Calculated properties

KCu4AsS4 (P21) by r2SCAN+D4 -> volume per atom 19.0 Å^3/atom; vs experimental value: volume = 19.65 Å³/atom (293 K, diffraction)
B2 IrAl by revPBE+D3 -> volume per atom 13.1 Å^3/atom
Gd3Ga5O12 (Ia-3d, cubic) by r2SCAN+D3 -> volume per atom 11.7 Å^3/atom; vs experimental value: volume = 11.87 Å³/atom (diffraction)
TlBiS2 (R-3m) by r2SCAN-L -> volume per atom 27.5 Å^3/atom; vs experimental value: volume = 26.59 Å³/atom (295 K, diffraction)
Ba2BiFeS5 (Pnma) by r2SCAN+D4 -> volume per atom 26.7 Å^3/atom; vs experimental value: volume = 26.52 Å³/atom (293 K, diffraction)
spinel HgCr2Se4 by HSEsol -> volume per atom 21.9 Å^3/atom
B2 LaAg by LAK -> volume per atom 30.3 Å^3/atom; vs experimental value: volume = 26.58 Å³/atom (diffraction)
B2 RhGa (Pm-3m, cubic) by SCAN -> volume per atom 13.4 Å^3/atom; vs experimental value: volume = 13.55 Å³/atom (diffraction)
rock-salt KBr (Fm-3m) by GGA-PBEsol -> volume per atom 35.1 Å^3/atom; vs experimental value: volume = 35.69 Å³/atom (diffraction)
CuSiO3·H2O (R-3, rhombohedral) by GGA-PBEsol -> volume per atom 9.9 Å^3/atom; vs experimental value: volume = 9.34 Å³/atom (diffraction)
ferroelectric LiNbO3 (R3c, rhombohedral) by r²SCAN -> volume per atom 10.6 Å^3/atom; vs experimental value: volume = 10.62 Å³/atom (300 K, diffraction)
cerussite (PbCO3) (Pnma) by HSE -> volume per atom 13.7 Å^3/atom; vs experimental value: volume = 13.50 Å³/atom (diffraction)
Na3AlF6 (P21/c) by RPBE -> volume per atom 13.1 Å^3/atom; vs experimental value: volume = 11.79 Å³/atom (295 K, diffraction)
BeI2 (I4_1/acd, tetragonal) by PBE+D3 -> volume per atom 32.2 Å^3/atom; vs experimental value: volume = 33.01 Å³/atom (diffraction)
orthorhombic perovskite SrPbO3 by vdW-DF-cx -> volume per atom 14.8 Å^3/atom; vs experimental value: volume = 14.54 Å³/atom (diffraction)
Pd(IO3)2 (Pbca, orthorhombic) by AM05 -> volume per atom 16.4 Å^3/atom; vs experimental value: volume = 14.76 Å³/atom (293 K, diffraction)
CaAl2Si2O7(OH)2·H2O (Cmcm) by r2SCAN+rVV10 -> volume per atom 8.8 Å^3/atom; vs experimental value: volume = 8.90 Å³/atom (diffraction)
theta-Fe3C by AM05 -> volume per atom 8.9 Å^3/atom; vs experimental value: volume = 9.68 Å³/atom (200 K, diffraction)
rhombohedral CsGeBr3 (R3m) by revPBE+D3 -> volume per atom 35.8 Å^3/atom
monoclinic HfO2 (P21/c) by r²SCAN -> volume per atom 11.5 Å^3/atom; vs experimental value: volume = 11.53 Å³/atom (diffraction)
Na2MoO4 (Fd-3m, cubic) by r2SCAN+D3 -> volume per atom 13.1 Å^3/atom; vs experimental value: volume = 13.50 Å³/atom (298 K, diffraction)
D022 TaAl3 by vdW-DF-cx -> volume per atom 15.7 Å^3/atom; vs experimental value: volume = 15.75 Å³/atom (293 K, diffraction)
diopside (CaMgSi2O6) (C2/c, monoclinic) by optB86b-vdW -> volume per atom 11.1 Å^3/atom; vs experimental value: volume = 10.93 Å³/atom (10 K, diffraction)
tetragonal Na3PS4 by r2SCAN+D4 -> volume per atom 20.9 Å^3/atom; vs experimental value: volume = 21.44 Å³/atom (300 K, diffraction)
demicheleite-(I) (BiSI) by r2SCAN-L -> volume per atom 32.6 Å^3/atom; vs experimental value: volume = 29.62 Å³/atom (diffraction)
B20 OsSi by GGA-PBEsol -> volume per atom 13.3 Å^3/atom; vs experimental value: volume = 13.22 Å³/atom (diffraction)
AlB2-type MnB2 by r2SCAN+D4 -> volume per atom 7.8 Å^3/atom; vs experimental value: volume = 7.93 Å³/atom (diffraction)
tetragonal BiOBr (P4/nmm) by LAK -> volume per atom 22.6 Å^3/atom; vs experimental value: volume = 20.64 Å³/atom (diffraction)
LiI (Fm-3m, cubic) by PBEsol, at 300 K with vibrations, on the crystal relaxed again in that -> volume per atom 27.0 Å^3/atom; vs experimental value: volume = 27.00 Å³/atom (diffraction)
CsCl-type PdIn by MS2 -> volume per atom 17.1 Å^3/atom
CsTmZnTe3 (Cmcm, orthorhombic) by HSEsol -> volume per atom 34.7 Å^3/atom; vs experimental value: volume = 34.86 Å³/atom (153 K, diffraction)
KF (Fm-3m) by r2SCAN+D4 -> volume per atom 18.7 Å^3/atom; vs experimental value: volume = 19.11 Å³/atom (diffraction)